Simulation summary

Compound  Symmetry  Case  Method  Volume per atom [Å3/atom]  lab value
α-As4S4  -  -  r²SCAN+rVV10  25.0  volume 24.99 Å³/atom (293 K, diffraction)
Y12Co6Te  Im-3  -  r²SCAN  24.4  -
Th2C  No. 166  spin polarization neglected  r²SCAN  24.9  -
Mn2TiO6  No. 162  -  r²SCAN+U  9.5  -
CsNiO2  No. 12  -  r²SCAN  21.8  -
Mn3FeAl4  No. 123  -  r²SCAN  13.6  -
Li5Zr3S8  No. 166  -  r²SCAN  17.8  -
Ni5Pt2  No. 12  -  r²SCAN  12.1  -